Benchmark for Ba2Fe2OSe2F2 (I4/mmm)

Lattice constant a
- calculated, DFT-r2SCAN: 4.173 Å
- calculated, DFT-PBEsol: 4.109 Å
- experiment: 4.195 Å (293 K, diffraction)

Volume
- calculated, DFT-PBEsol: 18.3 Å³/atom
- calculated, optB88-vdW: 19 Å³/atom
- calculated, DFT (LDA): 17.73 Å³/atom
- calculated, CHGNet 0.3.0 (machine-learned potential): 20.07 Å³/atom
- calculated, DFT-r2SCAN: 19.09 Å³/atom
- calculated, SevenNet-l3i5 (machine-learned potential): 20.17 Å³/atom
- calculated, DFT-HSE06: 19.36 Å³/atom
- experiment: 19.08 Å³/atom (293 K, diffraction)

Lattice constant c
- calculated, DFT-r2SCAN: 19.73 Å
- calculated, DFT-PBEsol: 19.5 Å
- experiment: 19.522 Å (293 K, X-ray diffraction)